| Compound | Space group | Case | experiment | Theory | Remark | Result |
|---|---|---|---|---|---|---|
| β-HfMo2O8 | C2/c | gap: HSE06, wavelength: 589, thickness: 500 | - | r²SCAN with independent particles and HSE06's gap, at long wavelengths | - | n(0) (IPA) 2.164; long-wavelength birefringence in the independent-particle approximation 0.154 |
| Dy2MnO6Pd | P21/c | temperature: 300 | - | Boltzmann equation in PET-OMat, on a structure that the potential relaxed and DFT didn't | without scattering by spins | lattice thermal conductivity κ_b at room temperature from BTE calculations with an ML potential 2.57 W/mK; lattice thermal conductivity along the c axis at room temperature (BTE, MLIP) 2.15 W/mK |
| O6Sn3W(10-10) surface | P63 | - | - | r²SCAN+rVV10 | - | surface energy 0.2 J m-2 |
| Sr2GeO4 | P21/c | - | - | r²SCAN+rVV10 | - | K_0 91 GPa |
| pyrochlore O7Ti2Y2 | - | - | - | MPB, on r²SCAN with the gap of HSE06 | - | min. wavelength for anomalous dispersion (negative β_2) in a waveguide 635 nm |
| orthorhombic CeO3Sr | - | - | - | PBEsol | - | atomic volume 16 Å³/atom |
| ErFe2Ge2 | I4/mmm | - | band gap 0 eV (metallic, no gap) | r²SCAN+DMFT at 600 K with a fixed double counting | 4f levels left out | visible light transmittance of a 10 nm metal film (DMFT) 28 %; paramagnetic gap from the DMFT optics calculation 0.0 eV; ratio of DMFT to DFT optical spectral weight up to 0.5 eV 68 %; DMFT absorption coefficient at 5000 nm 22.8 per μm; DMFT reflectance at 5000 nm 80 %; DMFT solar absorptance of a flat surface 48 % |
| 3R-CaSi2 | R-3m | - | CaSi2 (C12, R-3m): formation enthalpy -151 kJ/mol, or -0.522 eV/atom (298 K) | rev-vdW-DF2 | - | formation energy from the elements -0.4 eV/atom |
| Fe2O11V3Zn | P-1 | - | - | r²SCAN+U | - | K_0 101 GPa |
| SnSb2Te4 | R-3m | - | - | r2SCAN | - | calculated bandgap energy 0.5 eV |
| IrLaZr | P4/nmm | - | - | Meep, on r²SCAN | - | ER of the wire-grid polarizer (WGP) at 365 nm 30.1 dB; WGP transmittance at 365 nm 65 % |
| CuK2NbS4 | Fddd | - | - | r²SCAN+rVV10 | - | a-axis lattice thermal conductivity at room temperature (r2SCAN, phonon BTE) 1.61 W/mK; b-axis lattice thermal conductivity at room temperature from the Boltzmann transport equation with r2SCAN 0.62 W/mK; κ_L along c at room temperature (r2SCAN-BTE) 0.48 W/mK; mean free path above which phonons carry half of the heat at room temperature (Boltzmann transport, r²SCAN) 6.5 nm; average LTC at room temperature excluding isotope scattering, from r2SCAN Boltzmann transport calculations 0.91 W/mK; relative weight of four-phonon processes in the scattering of heat-conducting phonons at room temperature (r2SCAN Boltzmann transport) 19.1 % |